Computed values

When shandite Co3Sn2S2 (ferromagnetic configuration) is calculated with PBE+U, the magnetization M is 0.6 μB per atom. In the lab, Co3Sn2S2 (R-3m) shows a saturation moment per atom of 0.1412 μB (single crystal, 50 K, saturation magnetisation from M-H loop).
We ran DFT (PBEsol) on ordered Ge0.125Si0.875 (Amm2, No. 38) (at p = 3 GPa) and found that its lowest zone-centre optic mode frequency (negative when imaginary) is 79.49 cm-1.
When Ca1 Cu1 O4 Sn1 (I4mm, No. 107) is calculated with DFT (PBE), the cell volume per atom is 12 Å^3/atom.
We ran optB86b-vdW on Mo2 N4 W1 Zr1 (P-3m1, No. 164) and found that its electronic density of states near the Fermi level (within about 0.2 eV) is 0.386 states/eV per atom.
When a 2D form of Bi1 Sb1 Te3 is calculated with DFT (PBEsol), the E_vac − E_CBM is 4.4 eV.
We ran PBE0 on ordered Mg0.2Zn0.8S (R3m, No. 160) (+1.5% (0001) biaxial strain) and found that its calculated minimum vertical band gap is 3.891 eV.
When Sn1 Te2 Zn1 (R-3m, No. 166) is calculated with DFT (PBE), the cell volume per atom is 29 Å^3/atom.
We ran PBE+D3(BJ) on HfZrSe4 (P-3m1) (+2% biaxial strain in the (0001) plane, other dimensions held) and found that its calculated energy gap is 0.2 eV.
When In2MnSnTe4 (I-42m) (+0.8% biaxial strain in the (001) plane) is calculated with DFT (PBE), the magnetization M is 0.0 μB per atom.
When Co3 Fe2 Ni1 (P3m1, No. 156) is calculated with MACE-MPA-0 (machine-learned potential), the formation energy per atom is 0.1 eV per atom.
We ran GFN1-xTB (tight binding) on C1 Ge1 Si2 (P3m1, No. 156) (+2.25% strain applied along the [1-100] axis) and found that its electronic density of states near the Fermi level (within about 0.4 eV) is 0.175 states/eV per atom.
We ran DFT (PBE) on Hg4 P1 (R-3m, No. 166) and found that its electronic density of states near the Fermi level (within about 0.2 eV) is 0.507 states/eV per atom.
When Bi1 Fe2 O6 Ti1 (R3, No. 146) (+1% (0001) biaxial strain) is calculated with MACE-MPA-0 (machine-learned potential), the cell volume per atom is 12 Å^3/atom.
We ran PET-OMat-S (machine-learned potential) on NbMo3N4 (P2/m) and found that its lowest zone-centre optic mode frequency (negative when imaginary) is -118.1 cm-1.
We ran GFN1-xTB (tight binding) on Co3 Ni5 Si8 (Pm, No. 6) (+1% strain applied along the [001] axis) and found that its strain energy is 0.433 meV atom⁻¹ and its uniaxial stress (tension positive) is 1.078 GPa.
We ran rSCAN on cubic SrF2 (Fm-3m) (+2.4% biaxial strain in the (110) plane, other dimensions held) and found that its calculated energy gap is 7.3 eV.
We ran PET-OMat-S (machine-learned potential) on Al2 C4 Mo3 Ti3 (P3m1, No. 156) (+1% (10-10) biaxial strain) and found that its strain energy is 2.976 meV atom⁻¹ and its half-trace of the in-plane stress tensor (compression negative) is 3.671 GPa.
When CaSrTi2O6 (Pmm2) (-1% biaxial strain in the (001) plane) is calculated with rigid-ion Morse (force field) (remark: doubtful), the strain energy is 2.103 meV atom⁻¹ and the half-trace of the in-plane stress tensor (compression negative) is -2.907 GPa.
We ran DFT (PBEsol) on ordered HgSe0.125S0.5Te0.375 (Cmm2, No. 35) and found that its electronic density of states near the Fermi level (within about 0.4 eV) is 0.406 states/eV per atom.
We ran r2SCAN meta-GGA on YPtBi (F-43m) and found that its cell volume per atom is 25 Å^3/atom.
We ran rev-vdW-DF2 on cubic GeTe and found that its bulk modulus B is 48 GPa. In experiments on GeTe (R3m), the bulk modulus is 36.7 GPa (resonant ultrasound spectroscopy at room temperature).
When C2 Ge1 Nb1 (P3m1, No. 156) is calculated with DFT-LDA, the electronic density of states near the Fermi level (within about 0.4 eV) is 0.226 states/eV per atom.
When PdNi3 (R-3m) is calculated with PW91, the magnetization M is 0.6 μB per atom. In experiments on Ni0.75Pd0.25 (alloy, Fm-3m), the saturation moment per atom is 0.59 μB.
We ran WC on SnMoS4 (Imma) and found that its cell volume per atom is 22 Å^3/atom.
When perovskite KTaO3 ((001) plane strained biaxially by +2%, remaining dimensions unchanged) is calculated with rSCAN, the calculated energy gap is 2.4 eV. In experiments on unstrained KTaO3 (perovskite, Pm-3m), the band gap is 3.5 eV (approximate).
We ran DFT-LDA on Ge1 Ni1 Pd1 Si1 (Pm, No. 6) (lattice parameters set to PtPdGeSi values) and found that its electronic density of states near the Fermi level (within about 0.2 eV) is 0.302 states/eV per atom.
When L12 Ni3Ga is calculated with DFT (PBE), the magnetization M is 0.2 μB per atom. Measurements on Ni3Ga (Pm-3m) find a saturation moment per atom of 0.029 μB (doped with 0.1 at.% Fe; printed per Fe atom, magnetization).
We ran DFT (PBEsol) on SnHf2SiO8 (Pmmn) and found that its cell volume per atom is 11 Å^3/atom.
We ran PET-OMAD-S (machine-learned potential) on C2 Mo1 Ta1 V1 (R3m, No. 160) (remark: without LO-TO splitting) and found that its highest-frequency Γ mode without LO–TO splitting is 682 cm-1.
When C3 Pb1 Si3 Sn1 (P3m1, No. 156) is calculated with LAK (remark: doubtful: it includes the strain energy of another functional's geometry), the formation energy per atom is 0.3 eV per atom.
We ran AM05 on SnGeSi2O8 (Pmmm) (+1.5% uniaxial strain along [010]) and found that its mh* (harmonic average over directions) is 1.350 mₑ.
We ran HSEsol on Ba2 O6 Sn1 Ti1 (Amm2, No. 38) (+1.6% strain applied along the [001] axis) and found that its calculated minimum vertical band gap is 4.133 eV.